Computed values

Q: What does PBE give for wurtzite InP (10-10) (space group P6₃mc, hexagonal) (14.6 Å thick film)?
A: The ionization potential (IP) is 5.15 eV.
In the lab, InP (F-43m) shows an ionisation energy of 5.7 eV (photoemission threshold).

Task: estimate the rVV10 result for β-MgCl₂.
Answer: V/N 22.3 Å³/atom
In the lab, MgCl2 (P-3m1) shows a volume of 22.68 Å³/atom (diffraction).

Q: What does SCAN give for orthorhombic TiSiO₄ (space group Cmmm, orthorhombic)?
A: The computed minimum vertical band gap is 1.557 eV.

Task: estimate the SevenNet-0 (machine-learned potential) result for rutile GeO₂ (space group P4₂/mnm, tetragonal).
Answer: V/N 9.7 Å³/atom
In the lab, it shows a volume of 9.22 Å³/atom (diffraction).

Task: estimate the PBEsol result for rhombohedral Mg₆As₂PBr₃ (space group R32, rhombohedral).
Answer: ρ 3.113 g/cc, mean NN distance 2.657 Å, unit-cell parameter a 8.038 Å, cell length c 16.19 Å, average distance between P and its 5 nearest neighbours 2.631 Å and average distance between As and its 5 nearest neighbours 2.715 Å

Task: estimate the LDA result for the (001) surface of Al (space group Fm-3m) (10.0 Å film).
Answer: surface energy γ 1.08 J/m²
When Al (fcc, Fm-3m) is measured, the mean surface energy is 1.169 J/m² (polycrystal, ultrasonic measurement).

Q: What does rev-vdW-DF2 give for trigonal TiPtSe₄ (space group P-3m1, trigonal)?
A: The electronic DOS in a window of about ±0.4 eV centered on the Fermi energy is 0.305 states/eV per atom.

Task: estimate the PBE+D3 result for β-Ge₃N₄ (0001) (4.7 Å thick film).
Answer: ionization potential (IP) 6.10 eV